Simulation summary

Magnéli phase Ti7O13 was studied in rev-vdW-DF2 (remark: has imaginary modes; open d shells are described poorly without a U), where its volume equals 10.6 Å³ per atom. Measurements on it find a volume of 10.52 Å³/atom (diffraction).
atomic H adsorbed on Ge(100)-(2×1), with one H on each dimer atom (θ = 0.78 nm⁻²) was studied in HSE06-D3//r²SCAN+rVV10 (remark: not checked against measurements; at best metastable, as a reacted form is lower in r2SCAN+rVV10; a bond of the surface opens), where its adsorption energy (negative if bound) equals -1.28 eV and its adsorption energy (against half a free H2 molecule) equals 0.98 eV.
Within rev-vdW-DF2, the reaction CH3CHC* → CH2CHC* + H* on Co(0001) (remark: this method missed its lab check) is found to have an activation barrier from the adsorbed reactant of 0.84 eV.
adsorbed CHCC on Ru(0001) was studied in rev-vdW-DF2 (remark: this method missed its lab check), where its formation energy (against CH4(g) and H2(g)) equals 3.60 eV.